Simulation summary

Crystal; Space group; System; Theory; Remark; Result; experimental value
F6FeK; No. 148; -; PBEsol; -; "lowest zone-center optical phonon frequency (negative if imaginary) 37.54 cm-1; absorption edge at α = 10 μm⁻¹ 2.174 eV; R at 589 nm 18.50 %; real part of the complex refractive index at 589 nm 2.453; k (589 nm) 0.341; real part of the complex refractive index at 193 nm 1.093"; -
tetragonal CHN; -; -; LDA; -; lowest zone-center optical phonon frequency (negative if imaginary) 256.2 cm-1; -
gray As; No. 166; -1% uniaxial strain along [1-100]; r²SCAN+D3(BJ); -; lowest zone-center optical phonon frequency (negative if imaginary) 190.6 cm-1; -
ordered SrS0.25Se0.75; No. 65; -; PET-OMAD-S (machine-learned potential); -; lowest zone-center optical phonon frequency (negative if imaginary) 68.09 cm-1; -
EuCuSCl; P4/nmm; -; SevenNet-l3i5 (machine-learned potential); -; lowest zone-center optical phonon frequency (negative if imaginary) 13.82 cm-1; -
BaPb6Zn; No. 123; -; PET-MAD-S 1.6 (machine-learned potential); -; lowest zone-center optical phonon frequency (negative if imaginary) 16.83 cm-1; -
C2H5N7O4; P21/c; at 1.5 GPa; HSE06+D3(BJ); -; lowest zone-center optical phonon frequency (negative if imaginary) 46.75 cm-1; -
ordered LaNi2Ga0.5Al1.5; No. 115; -; PBEsol; -; lowest zone-center optical phonon frequency (negative if imaginary) -27.10 cm-1; -
Y2ZnIn; Imm2; -; PET-MAD-S 1.6 (machine-learned potential); -; lowest zone-center optical phonon frequency (negative if imaginary) 66.91 cm-1; -
Fe4RhTi5; No. 123; -; PBEsol; -; lowest zone-center optical phonon frequency (negative if imaginary) 65.31 cm-1; -
HfMoO10W2; No. 8; -; MACE-MPA-0 (machine-learned potential); -; lowest zone-center optical phonon frequency (negative if imaginary) 45.55 cm-1; -
Ba2BiCa2PS; No. 107; -; MACE-MPA-0+D3(BJ) (machine-learned potential); -; lowest zone-center optical phonon frequency (negative if imaginary) 12.18 cm-1; -
AlInMgSc; No. 47; -; PET-OMAD-S (machine-learned potential); -; lowest zone-center optical phonon frequency (negative if imaginary) 130.7 cm-1; -
AsSbSeTe2; No. 160; -; PET-OMat-S+D3(BJ) (machine-learned potential); -; lowest zone-center optical phonon frequency (negative if imaginary) 18.53 cm-1; -
AgAlNiTa; No. 216; -; EAM (force field); -; lowest zone-center optical phonon frequency (negative if imaginary) 123.6 cm-1; -
hexagonal ILiO3; -; -1% uniaxial strain along [0001]; PBEsol; -; "lowest zone-center optical phonon frequency (negative if imaginary) 114.7 cm-1; average electronic part of the relative permittivity 4.121; long-wavelength index of refraction (isotropic average) 2.030; birefringence (ne − no) -0.135"; "unstrained ILiO3 (P63): electronic permittivity 3.06 (along c, measured optical dielectric tensor), refractive index 1.86 (single crystal); unstrained ILiO3 (α, P63): size of the birefringence 0.15 (single crystal, approximate, no - ne)"
Sn3Se2Te; P-3m1; -; optB88-vdW; -; lowest zone-center optical phonon frequency (negative if imaginary) -38.37 cm-1; -
CoNi4Pt; No. 6; -; PET-OMat-S (machine-learned potential); -; lowest zone-center optical phonon frequency (negative if imaginary) 95.33 cm-1; -
Ga2NSb; No. 156; at 15 GPa; PBEsol; -; lowest zone-center optical phonon frequency (negative if imaginary) 31.70 cm-1; -
MnPbSc; No. 129; -; r²SCAN; doubtful; lowest zone-center optical phonon frequency (negative if imaginary) 58.52 cm-1; -
Al2As2Ga3N3; No. 8; -; SevenNet-l3i5 (machine-learned potential); -; lowest zone-center optical phonon frequency (negative if imaginary) 62.37 cm-1; -
half-Heusler PbPtZr; -; -; vdW-DF3-opt2; -; lowest zone-center optical phonon frequency (negative if imaginary) 140.6 cm-1; -
FeIr2Mo; No. 123; -; r²SCAN; -; lowest zone-center optical phonon frequency (negative if imaginary) 94.49 cm-1; -
GaInMgS4; No. 160; -; SevenNet-l3i5 (machine-learned potential); -; lowest zone-center optical phonon frequency (negative if imaginary) 53.03 cm-1; -
LuO4Sb; No. 141; -; PBEsol; -; "lowest zone-center optical phonon frequency (negative if imaginary) 45.06 cm-1; average electronic part of the relative permittivity 4.320; long-wavelength index of refraction (isotropic average) 2.079; birefringence (ne − no) 0.194"; -
Mn5In; Cmmm; -; PBEsol; -; lowest zone-center optical phonon frequency (negative if imaginary) 143.7 cm-1; -
BeCu2I4; No. 121; -; MACE-MPA-0+D3(BJ) (machine-learned potential); -; lowest zone-center optical phonon frequency (negative if imaginary) 46.77 cm-1; -
B2Fe2Pt; No. 127; -; PBEsol; -; lowest zone-center optical phonon frequency (negative if imaginary) 21.99 cm-1; -
ordered Hf0.5Ti0.5O2; No. 113; +1.6% biaxial strain in the (001) plane, other dimensions held; PBEsol; -; "lowest zone-center optical phonon frequency (negative if imaginary) -81.69 cm-1; average electronic part of the relative permittivity 6.108; long-wavelength index of refraction (isotropic average) 2.471; birefringence (ne − no) 0.167"; Hf0.5Ti0.5O2 (orthorhombic, Pbcn): refractive index 2.2 (film, at 550 nm, annealed, XPS Hf:Ti 0.38:0.62)
BiNa2Tl; No. 59; -; vdW-DF-cx; -; lowest zone-center optical phonon frequency (negative if imaginary) 25.11 cm-1; -
Al3Co4Ni2; No. 164; -; SevenNet-l3i5 (machine-learned potential); -; lowest zone-center optical phonon frequency (negative if imaginary) 28.93 cm-1; -
C5H6O2; No. 14; at 4.5 GPa; HSE06+D3(BJ); -; lowest zone-center optical phonon frequency (negative if imaginary) 62.50 cm-1; -